According to HSE06, Sn4PdNiOs2Ta4 (I-4, #82) (biaxial ε∥ = +3%, (001) plane) has a calculated smallest valence-to-conduction band gap at the same k-point of 1.234 eV, an elastic strain energy of 29.62 meV atom⁻¹ and a mean biaxial stress (tension positive) of 7.975 GPa.

At the HSE06 level, Y4Ba3O9 (R3, #146) (biaxial ε∥ = +2%, (10-10) plane) shows a calculated smallest valence-to-conduction band gap at the same k-point of 4.852 eV. When unstrained Y4Ba3O9 (R3) is measured, the band gap is 5.59 eV (powder, diffuse reflectance).

At the PBEsol+D3(BJ) level, Al2Au2S3Te (C2, #5) shows a calculated smallest valence-to-conduction band gap at the same k-point of 1.399 eV.

At the SCAN level, antifluorite dirubidium oxide (Fm-3m, #225) (pressurized to 2 GPa) shows a calculated smallest valence-to-conduction band gap at the same k-point of 2.753 eV.

According to HSE06@PBE, Sn3ZnO4 (P4mm, #99) has a calculated smallest valence-to-conduction band gap at the same k-point of 2.300 eV.

According to GW (G0W0@r²SCAN), Mo3WSe8 (P-6m2, #187) (-3% biaxial (0001) strain at constant perpendicular cell length) has a calculated smallest valence-to-conduction band gap at the same k-point of 2.117 eV.

At the PBEsol0 level, cubic germanium monotelluride (Fm-3m, #225) (pressurized to 4 GPa) (remark: doubtful) shows a calculated smallest valence-to-conduction band gap at the same k-point of 0.823 eV.

According to M11-L, Al4Ga4P5As3 (Pmm2, #25) (pressurized to 8 GPa) has a calculated smallest valence-to-conduction band gap at the same k-point of 2.043 eV.

At the evGW0@r²SCAN level, Ti4Co3IrP4 (P-43m) (on the lattice of Ti4Co3IrAs4) shows a calculated smallest valence-to-conduction band gap at the same k-point of 1.774 eV and a median photon energy hν for optical transitions of 4.133 eV.

At the HSE06 level, In3Al3P4As2 (P3m1) (+1% biaxial strain in the (0001) plane) shows a calculated smallest valence-to-conduction band gap at the same k-point of 1.756 eV and a direction-averaged hole mass mh (harmonic mean) of 0.287 m0.

At the evGW0@r²SCAN level, I2Br (C2, #5) (+0.5% strain applied along the [100] axis) (remark: doubtful: the step to a band edge, which was taken from another method's bands, may not hold here) shows a calculated smallest valence-to-conduction band gap at the same k-point of 3.065 eV.

According to BEEF-vdW, BaSeP2O8 (C2/m, #12) (biaxial ε∥ = -4.5%, (001) plane) has a calculated smallest valence-to-conduction band gap at the same k-point of 2.888 eV.